With r²SCAN+rVV10, we obtain for Tl5AsBr8 in F-43m a volume of 40.2 Å³ per atom.
As measured, Ga2Y (P6/mmm) has a volume of 21.05 Å³/atom (diffraction). With DFT-r2SCAN, we obtain for Ga2Y in Imma a volume of 20.1 Å³ per atom.
Calculations on Al2CuIr2VTi2 in P-4m2 with DFT-r2SCAN yield a volume of 14.2 Å³ per atom.
Calculations on InAu6Pt in Amm2 with DFT-r2SCAN yield a volume of 17.6 Å³ per atom.
Calculations on Zn3La2Sr in P4/mmm with DFT-r2SCAN yield a volume of 27.4 Å³ per atom.
Calculations on Sn4Au4Ba in C2/m with DFT-r2SCAN yield a volume of 26.3 Å³ per atom.
Calculations on Cs2S5O16 in P2_1 with DFT-r2SCAN yield a volume of 16.6 Å³ per atom.
With DFT-r2SCAN, we obtain for Ba4La3F17 in P1 a volume of 16.4 Å³ per atom.